Computed values

Mg2CdZn3O6 [P3m1]
functional: MACE-MPA-0 (machine-learned potential)
lowest zone-center optical phonon frequency (negative if imaginary): 40.54 1/cm

BaSrMn₂O₆ [#187]
functional: PBE
remark: not the ground state
max. atomic spin moment m_s: 2.721 μB

rutile FeF₂, with the lattice vectors of MnF₂
functional: AM05
magnetic moment: 1.3 μB/atom
measured: FeF2 (amorphous): saturation moment per atom 1.3 μB (film, approximate; saturated at high field, below 21 K, magnetization)

NaCl, under 4 GPa
functional: GW (G0W0 from PBE)
computed smallest valence-to-conduction band gap at the same k-point: 8.613 eV
measured: NaCl (NaCl structure, Fm-3m) at ambient pressure: band gap 8.6 eV

RbNiMo₂O₈ [#164]
functional: PBE+U
formation energy from the elements: -1.9 eV per atom

rutile GeO2 [P42/mnm]
functional: LDA
average volume per atom: 9 Å^3/atom
measured: volume 9.26 Å³/atom (diffraction)

Sr4RuIrO8 [C2/m], -2% biaxial strain in the (010) plane
functional: SevenNet-0 (machine-learned potential)
average volume per atom: 14 Å^3/atom

NaSbSTe [#25], under 4 GPa
functional: PBE
a: 4.189 Å
lattice parameter b: 5.620 Å
c: 12.54 Å
density ρ: 5.139 g/cm³
average distance from each atom to its closest neighbor: 2.773 Å
minimum first-shell distance around Na: 2.706 Å

ordered MgS₀.₅Se₀.₅ [#156]
functional: PBEsol0
computed smallest valence-to-conduction band gap at the same k-point: 4.421 eV

ordered Hg₀.₅Zn₀.₅S [#160]
functional: PBE
average volume per atom: 23 Å^3/atom

Ta2NbCo9 [P-3m1]
functional: PW91
remark: doubtful: it includes the strain energy of another functional's geometry
formation energy from the elements: -0.2 eV per atom

ordered Sc₀.₆Al₀.₄N [#139]
functional: PBE
formation energy from the elements: -1.5 eV per atom